Simulation summary

Experimentally, unstrained Si3N4 (P31c) has a volume of 10.49 Å³/atom (diffraction). GFN1-xTB (tight binding) predicts that alpha-silicon nitride (+0.5% (0001) biaxial strain) has a V/N of 11.5 Å³/atom. PET-OMat-S+D3(BJ) (machine-learned potential) predicts that BiSbTe3 in C2/m has a V/N of 33.0 Å³/atom. MACE-MPA-0 (machine-learned potential) gives orthorhombic NbW in Cmmm, orthorhombic a V/N of 17.0 Å³/atom. PET-OMAD-S (machine-learned potential) predicts that cubic MgCu₄Sn in F4̄3m, cubic (-0.75% [110] uniaxial strain) has a V/N of 14.0 Å³/atom.